When PrRu2SiC (Cmcm) is calculated with r2SCAN, the resistivity at 300 K of a square wire 8 nm wide in r2SCAN, with any correction for spin-orbit coupling is 38.1 μΩ cm, the Drude lifetime of the electrons at 300 K in r2SCAN, with any correction for spin-orbit coupling is 11.5 fs, the phonon-limited resistivity at 77 K by Ziman's formula in r2SCAN, with any correction for spin-orbit coupling is 4.90 μΩ cm, the plasma energy in r2SCAN is 3.37 eV, the rise of the phonon-limited resistivity with temperature at 300 K in r2SCAN, with any correction for spin-orbit coupling is 0.394 % per K and the ratio of the highest to the lowest resistivity by direction in r2SCAN, with any correction for spin-orbit coupling is 2.36.

When Nb$_2$Te$_2$Se (No. 11) is calculated with isotropic Eliashberg theory in PBEsol, with spin-orbit coupling, the superconducting temperature by isotropic Eliashberg theory, with spin-orbit coupling is 1.5 K.

In the lab, LiAlSi2O6 (C2/c) shows a thermal conductivity of 5.65 W/(m K) (spodumene, 298 K, natural). We ran r2SCAN on spodumene (LiAlSi$_2$O$_6$) and found that its lattice thermal conductivity along a at 300 K by the Boltzmann equation in r2SCAN is 3.69 W/(m K), its lattice thermal conductivity along b at 300 K by the Boltzmann equation in r2SCAN is 3.89 W/(m K), its lattice thermal conductivity along c at 300 K by the Boltzmann equation in r2SCAN is 6.38 W/(m K), its free path beyond which half of the heat is carried at 300 K by the Boltzmann equation in r2SCAN is 12.9 nm, its mean lattice thermal conductivity with one isotope of each element at 300 K by the Boltzmann equation in r2SCAN is 4.68 W/(m K) and its share of the heat-carrying phonons' scattering that is by four-phonon collisions at 300 K by the Boltzmann equation in r2SCAN is 21.0 %.

We ran r²SCAN+rVV10 on the (101) surface of Cs$_3$ReO$_4$ (No. 121) and found that its ionization energy is 1.99 eV.

When MgMnZr$_2$O$_6$ (No. 146) is calculated with r2SCAN, the volume is 11.8 Å³/atom.

When MgB$_4$ (magnesium tetraboride) (No. 62) (temperature: 900, bands: hse06, carriers: electrons, doping: 19) is calculated with perturbation theory (r²SCAN), the electronic permittivity, as AMSET was given it is 10.5.

When LiNb$_2$O$_5$ (No. 1) is calculated with HSE06, the calculated least direct gap is 1.78 eV.

In the lab, GdVO4 (I41/amd) shows a volume of 13.63 Å³/atom (diffraction). We ran r²SCAN+U on GdVO$_4$ (gadolinium orthovanadate) (No. 141) and found that its volume is 13.8 Å³/atom.

We ran r2SCAN on NaMgSb (No. 129) and found that its lattice thermal conductivity in its best direction at 300 K by the Boltzmann equation in r2SCAN is 2.79 W/(m K).

We ran DD-r²SCANH with spin-orbit coupling on InSb(P$_2$O$_7$)$_2$ (No. 33) and found that its calculated band gap is 7.67 eV.

We ran r2SCAN on the (11$\bar{2}$4) surface of Ba$_3$(BO$_3$)P (No. 194) and found that its ionization energy is 1.87 eV.

When Ba$_6$Bi$_3$O$_2$ (No. 139) is calculated with r²SCAN+rVV10, the energy of formation is -1.77 eV/atom.

When Tl$_3$AsO$_4$ (thallous arsenate) (No. 173) is calculated with HSE06, the calculated band gap is 3.38 eV.

When Ta$_7$W$_5$ (No. 65) is calculated with Eliashberg theory (on r²SCAN's linear response, with PBEsol's spin-orbit correction), the product of λ and the phonons' mean square energy in r2SCAN, with any correction for spin-orbit coupling is 133 meV² and the logarithmic mean energy of the phonons that couple is 14.9 meV.

We ran r²SCAN+rVV10 on Nd$_5$AsTe$_4$ (No. 139) and found that its density is 7.04 g/cm³, its energy above competing phases is 25 meV/atom and its states at Fermi level is 0.40 per eV per atom.

We ran r²SCAN+rVV10 on Mg3CdS4 (P-43m) and found that its lowest optical vibration at Γ is 80 cm⁻¹, its highest vibration at Γ, with the longitudinal shift is 418 cm⁻¹ and its mean frequency of the polar vibrations is 235 cm⁻¹.

We ran r2SCAN on MgPt$_3$Ga$_3$ (No. 148) and found that its volume is 16.3 Å³/atom.

When the (110) surface of ZnSc$_2$S$_4$ thiospinel is calculated with r2SCAN, the surface energy is 0.86 J/m2.

We ran r²SCAN0 on Ge19Sb4I4 (P-43n) (remark: without LO-TO splitting) and found that its top optical phonon is 288 cm-1.

When MgBe$_2$Se$_3$ (No. 9) (temperature: 300, mass of: Be, mass: 79.0) is calculated with Boltzmann equation in r²SCAN, with Be's mass set to 79, the share of the lattice thermal conductivity that is tunnelling between modes at 300 K by the Boltzmann equation in r2SCAN, with one element's mass changed is 1.75 %, the share of the heat-carrying phonons' scattering that is by four-phonon collisions at 300 K by the Boltzmann equation in r2SCAN, with one element's mass changed is 6.1 %, the free path beyond which half of the heat is carried at 300 K by the Boltzmann equation in r2SCAN, with one element's mass changed is 93.3 nm, the lattice thermal conductivity along a at 300 K by the Boltzmann equation in r2SCAN, with one element's mass changed is 10.28 W/(m K), the lattice thermal conductivity along b at 300 K by the Boltzmann equation in r2SCAN, with one element's mass changed is 10.17 W/(m K) and the lattice thermal conductivity along c at 300 K by the Boltzmann equation in r2SCAN, with one element's mass changed is 10.23 W/(m K).

When Sc$_9$Ga$_3$O$_2$ (No. 164) is calculated with r2SCAN, the density is 4.31 g/cm³, the energy above competing phases is 23 meV/atom, the cohesive energy is 4.86 eV/atom and the states at Fermi level is 0.51 per eV per atom.

When CdTi$_2$O$_5$ (No. 63) is calculated with r²SCAN, of the electrons alone, at long wavelengths, the refractive index is 1.943 and the birefringence is 0.029.

When Y$_2$Al$_3$ (No. 43) is calculated with G0W0 from r²SCAN, the lifetime of electrons at 2 eV by G0W0 is 5.3 fs, the inelastic mean free path of electrons at 2 eV by G0W0 is 1.7 nm, the inelastic mean free path of electrons at 5 eV by G0W0 is 0.3 nm, the lifetime of holes at 2 eV by G0W0 is 3.3 fs and the inelastic mean free path of holes at 2 eV by G0W0 is 1.3 nm.

We ran r2SCAN on zircon-type ErCrO$_4$ (bands: r2scan) and found that its width W of the frontier d bands is 1.06 eV, its strongest hopping in the frontier d bands is 0.085 eV and its spread of the frontier d orbitals' levels is 0.04 eV.